Calculations on Ag$_{3}$PtAu$_{2}$ (C2, No. 5) with DFT-r2SCAN yield a cell volume per atom of 17 Å3/atom.

With DFT-PBE, we obtain for YTlGe (Cmcm) a cell volume per atom of 25 Å3/atom.

Calculations on SnSi$_{2}$O$_{6}$ (C2, No. 5) with DFT-PBEsol yield a cell volume per atom of 14 Å3/atom.

With PBE+D3(BJ), we obtain for Sn$_{3}$MgO$_{4}$ (Amm2, No. 38) a cell volume per atom of 17 Å3/atom.

With MACE-MPA-0 (machine-learned potential), we obtain for Ga$_{2}$CO (P3m1, No. 156) a cell volume per atom of 13 Å3/atom.

Calculations on L12 PtAu$_{3}$ with SevenNet-l3i5 (machine-learned potential) yield a cell volume per atom of 17 Å3/atom.

Calculations on alpha-LiAlO$_{2}$ (R-3m, No. 166) with DFT-PBE yield a cell volume per atom of 8 Å3/atom. Measurements on LiAlO2 (P41212) find a volume of 10.43 Å³/atom (345 K, diffraction).

Calculations on AlIn3N4 (P63mc) with MACE-MPA-0+D3(BJ) (machine-learned potential) yield a cell volume per atom of 14 Å3/atom.

Calculations on Sb$_{2}$Se$_{3}$ (Pnma, No. 62) with PET-MAD-S 1.6+D3(BJ) (machine-learned potential) yield a cell volume per atom of 28 Å3/atom. In experiments on it, the volume is 27.09 Å³/atom (diffraction).

Calculations on BTaO$_{4}$ (I4$_{1}$/amd, No. 141) with DFT-PBEsol yield a cell volume per atom of 9 Å3/atom. Experimentally, it has a volume of 8.82 Å³/atom (diffraction).

Calculations on TiIrO4 (Cmmm) with MACE-MPA-0 (machine-learned potential) yield a cell volume per atom of 11 Å3/atom.

Calculations on TaWCN (Cm, No. 8) with DFT-PBE yield a cell volume per atom of 11 Å3/atom.

With PET-OMat-S (machine-learned potential), we obtain for MgZnSc$_{4}$Se$_{8}$ (F-43m, No. 216) a cell volume per atom of 25 Å3/atom.

Calculations on CdInAlO4 (Imma) with DFT-r2SCAN yield a cell volume per atom of 12 Å3/atom.

With vdW-DF-C09, we obtain for 2H-AlN a cell volume per atom of 11 Å3/atom. Experiment gives AlN (P63mc) a volume of 10.43 Å³/atom (diffraction).

Calculations on In2TeSe (P63mc) with SevenNet-l3i5+D3(BJ) (machine-learned potential) yield a cell volume per atom of 33 Å3/atom.

With DFT-PBE, we obtain for TiPd2Ag (Pmmn) a cell volume per atom of 16 Å3/atom.

Calculations on Sc$_{3}$GaAl$_{4}$N$_{8}$ (R-3m, No. 166) with PET-OMat-S (machine-learned potential) yield a cell volume per atom of 10 Å3/atom.

With PET-OMat-S+D3(BJ) (machine-learned potential), we obtain for Zn$_{4}$Se$_{3}$Te (P1, No. 1) a cell volume per atom of 24 Å3/atom.

Calculations on Co$_{2}$ZrSi$_{2}$ (I4/mmm, No. 139) with revPBE yield a cell volume per atom of 14 Å3/atom.

With DFT-PBE, we obtain for Sr$_{2}$OsH$_{6}$ (Fm-3m, No. 225) a cell volume per atom of 12 Å3/atom.

With DFT-PBE, we obtain for Si2GeO6 (C2) a cell volume per atom of 13 Å3/atom.

Calculations on TlAlBr$_{4}$ (P-1, No. 2) with rev-vdW-DF2 yield a cell volume per atom of 30 Å3/atom.

With DFT-PBE, we obtain for Si$_{3}$Ge$_{2}$Sn (Cm, No. 8) a cell volume per atom of 24 Å3/atom.

Calculations on Mn$_{2}$CoO$_{3}$ (Immm, No. 71) with PET-OMat-S (machine-learned potential) yield a cell volume per atom of 11 Å3/atom.

Calculations on TiW$_{2}$NiGe$_{8}$ (Pm, No. 6) with DFT-PBE yield a cell volume per atom of 16 Å3/atom.

With EAM (force field), we obtain for Ti$_{2}$FeCo (P4/mmm, No. 123) a cell volume per atom of 14 Å3/atom.

With DFT-r2SCAN, we obtain for bcc Fe (Im-3m, No. 229) a cell volume per atom of 12 Å3/atom. Experiment gives it a volume of 11.84 Å³/atom (diffraction).

Calculations on CoNiGe2 (Pmn21) with CHGNet 0.3.0 (machine-learned potential) yield a cell volume per atom of 13 Å3/atom.

Calculations on ZnHgSSe (R3m) with DFT-PBEsol yield a cell volume per atom of 24 Å3/atom.

Calculations on HfZr$_{3}$O$_{8}$ (P1, No. 1) with r²SCAN+D3(BJ)-ATM yield a cell volume per atom of 11 Å3/atom.

With GFN1-xTB (tight binding), we obtain for TaTi3C4 (C2/m) a cell volume per atom of 9 Å3/atom.